First-principles data

CrPbS2 in #166 | r2SCAN | magnetic moment: 0.72 μB per atom
antiperovskite Mg3NBi | GAM (remark: without LO-TO splitting) | highest zone-center phonon: 326 cm⁻¹
BaPdZn2In in Imm2, at 2 GPa | rev-vdW-DF2 | density of states within about 0.2 eV of the Fermi level: 0.551 states/eV per atom
Mg6CdZnTe8 in #123 | HSE06 (remark: doubtful) | density of states within about 0.4 eV of the Fermi level: 0.200 states/eV per atom
CsRbHBr in #160 | PBEsol | volume: 35.9 Å³ per atom
SrYCd4 in #119 | PBEsol | calculated band gap: 0.00 eV
AlP in P42/mnm, -1.5% uniaxial strain along [001] | GW (G0W0@r2SCAN) | calculated band gap: 2.79 eV; vs experimental value: unstrained AlP (phase not stated): band gap = 2.45 eV (approximate)
CaLiAl in P-62m | HSEsol | calculated band gap: 0.00 eV
CaAu2Si in #166 | BEEF-vdW | density of states within about 0.2 eV of the Fermi level: 0.400 states/eV per atom | mean Fermi velocity: 7.869 10⁵ m/s
Ti4GaSi in #97 | PBEsol | volume: 15.6 Å³ per atom
AgZn2InS4 in #121 | PBEsol | electron effective mass: 0.13 electron masses
TiZnSi in #63 | PBEsol | phonon-limited resistivity at 300 K: 44.7 μΩ cm
TiAg2In in #216 | SCAN | formation energy: -0.02 eV per atom
Ta3NbW2Cu2 in #25 | PET-OMat-S (machine-learned potential) | shear modulus (Hill average): 75.49 GPa | Young's modulus (Hill average): 200.8 GPa | Poisson's ratio (Hill average): 0.330 | longitudinal speed of sound in a polycrystal: 4.534 km/s | transverse speed of sound in a polycrystal: 2.285 km/s | elastic Debye temperature: 301.3 K
fluorite-type CoSi2 in Fm-3m | PBEsol | density of states within about 0.2 eV of the Fermi level: 0.343 states/eV per atom | mean Fermi velocity: 7.513 10⁵ m/s | Drude plasma energy (mean over directions): 6.465 eV | resistivity times mean free path, ρλ (mean over directions): 9.210 10⁻¹⁶ Ω m²; vs experimental value: plasma energy = 5.8 eV (optical)
CrC in Fm-3m | PBEsol | density of states within about 0.2 eV of the Fermi level: 1.090 states/eV per atom | mean Fermi velocity: 2.849 10⁵ m/s | spin polarisation near the Fermi level: 35.32 % | largest spin moment on one atom: 0.593 μB
Ta5Pd2 in I4/mmm, +2.4% biaxial strain in the (001) plane | LDA | density of states within about 0.2 eV of the Fermi level: 0.902 states/eV per atom
CsSnF2Br in #8, -1.5% uniaxial strain along [010] | PBEsol+D3(BJ) | energy relative to the unstrained cell: 0.637 meV/atom | uniaxial stress, positive in tension: -0.464 GPa
TiVS2Te2 in #187 | HLE17 | density of states within about 0.2 eV of the Fermi level: 0.544 states/eV per atom | spin polarisation near the Fermi level: -65.45 % | largest spin moment on one atom: 1.900 μB
YScCu2O2Te2 in #99 | PBEsol | lowest optical phonon at the zone centre (negative if imaginary): 54.64 cm⁻¹
Al2BP2As in #119 | r2SCAN | hole mass (harmonic mean over directions): 0.303 m_e
PdAuIn2 in #225 | PBEsol | bulk modulus: 116 GPa
ZrRuCoP2 in #119 | PBEsol | phonon-limited resistivity at 300 K: 26.2 μΩ cm
BiPO4 in #63 | HSE06 | calculated band gap: 5.22 eV; vs experimental value: BiPO4 (P21/c): band gap = 3.87 eV (powder, diffuse reflectance)